Task: estimate the GGA-PBEsol result for trigonal YLuO3 [P3m1] (remark: without LO-TO splitting).
Answer: highest zone-center phonon 524 cm-1

Task: estimate the PBE+D3(BJ) result for trigonal GaAlP2 [P3m1] (at 1 GPa) (remark: without LO-TO splitting).
Answer: highest zone-center phonon 452 cm-1

Q: What does CHGNet 0.3.0 (machine-learned potential) give for zincblende ZnS [F-43m] (biaxially strained by +1% in the (001) plane) (remark: without LO-TO splitting)?
A: The highest zone-center phonon is 231 cm-1.
In the lab, unstrained ZnS (F-43m) shows a highest zone-centre phonon of 277 cm⁻¹ (Raman scattering at room temperature).

Q: What does PET-OMAD-S (machine-learned potential) give for In3GaSb2P2 [Cmm2] (at 2 GPa) (remark: without LO-TO splitting)?
A: The highest zone-center phonon is 310 cm-1.

Task: estimate the GGA-PBE result for Hg2SeTe [P-4m2] (-4.5% uniaxial strain along [001], other dimensions held) (remark: without LO-TO splitting).
Answer: highest zone-center phonon 152 cm-1

Q: What does optB88-vdW give for trigonal YAl2Si2 [P-3m1] (remark: without LO-TO splitting)?
A: The highest zone-center phonon is 369 cm-1.

Task: estimate the GGA-PBE result for orthorhombic GaTa [Cmmm] (uniaxial strain ∥ [010]: -3%) (remark: without LO-TO splitting).
Answer: highest zone-center phonon 220 cm-1

Q: What does PET-OMat-S (machine-learned potential) give for cubic RuCu2 [Fm-3m] (remark: without LO-TO splitting)?
A: The highest zone-center phonon is 210 cm-1.

Q: What does PET-OMat-S (machine-learned potential) give for tetragonal LiLaSb2O7 [I-4m2] (remark: without LO-TO splitting)?
A: The highest zone-center phonon is 797 cm-1.

Task: estimate the EAM (force field) result for B2 CoAl [Pm-3m] (-0.5% biaxial strain in the (001) plane) (remark: without LO-TO splitting).
Answer: highest zone-center phonon 293 cm-1

Task: estimate the r²SCAN result for In2AlSb3 [I-4m2] (+1% biaxial strain in the (001) plane) (remark: without LO-TO splitting).
Answer: highest zone-center phonon 304 cm-1

Q: What does WC give for AlIn3P4 [P-43m] (remark: without LO-TO splitting)?
A: The highest zone-center phonon is 398 cm-1.

Q: What does PET-OMAD-S (machine-learned potential) give for trigonal Si2GeSn [P3m1] (biaxially strained by +3% in the (0001) plane) (remark: without LO-TO splitting)?
A: The highest zone-center phonon is 361 cm-1.

Q: What does GGA-PBE give for L12 Pt3Ni [Pm-3m] (remark: not the ground state; without LO-TO splitting)?
A: The highest zone-center phonon is 199 cm-1.

Task: estimate the PET-OMat-S (machine-learned potential) result for tetragonal InBi [P4/nmm] (uniaxial strain ∥ [001]: -1.2%) (remark: without LO-TO splitting).
Answer: highest zone-center phonon 122 cm-1

Q: What does PET-OMAD-S (machine-learned potential) give for Ta2W3Ge5Si5 [Cm] (remark: without LO-TO splitting)?
A: The highest zone-center phonon is 363 cm-1.

Q: What does GGA-PBEsol give for NaI [Fm-3m] (-1.5% uniaxial strain along [111]) (remark: doubtful; without LO-TO splitting)?
A: The highest zone-center phonon is 129 cm-1.
In experiments on NaI (Fm-3m), the highest zone-centre phonon is 115 cm⁻¹ (film, far-infrared transmission).

Q: What does GGA-PBE give for trigonal Mg2Cd2Se3Te [P3m1] (biaxially strained by +3.6% in the (0001) plane) (remark: without LO-TO splitting)?
A: The highest zone-center phonon is 284 cm-1.

Q: What does MACE-MPA-0 (machine-learned potential) give for monoclinic Nb2S5 [C2] (remark: without LO-TO splitting)?
A: The highest zone-center phonon is 394 cm-1.

Task: estimate the SevenNet-0 (machine-learned potential) result for trigonal RuNi3Si2 [P-3m1] (remark: without LO-TO splitting).
Answer: highest zone-center phonon 367 cm-1

Task: estimate the MACE-MPA-0 (machine-learned potential) result for trigonal ZrTa2B3 [P-3m1] (remark: without LO-TO splitting).
Answer: highest zone-center phonon 601 cm-1

Q: What does GGA-PBEsol give for cubic Ca3CTe [Pm-3m] (uniaxial strain ∥ [001]: -1.5%) (remark: without LO-TO splitting)?
A: The highest zone-center phonon is 391 cm-1.

Task: estimate the r²SCAN result for rhombohedral InAlAsSb [R3m] (remark: without LO-TO splitting).
Answer: highest zone-center phonon 350 cm-1

Q: What does PET-OMAD-S (machine-learned potential) give for corundum-type Ga2O3 (remark: without LO-TO splitting)?
A: The highest zone-center phonon is 665 cm-1.
Experimentally, Ga2O3 (corundum, R-3c) has a highest zone-centre phonon of 686.7 cm⁻¹ (film, Raman scattering).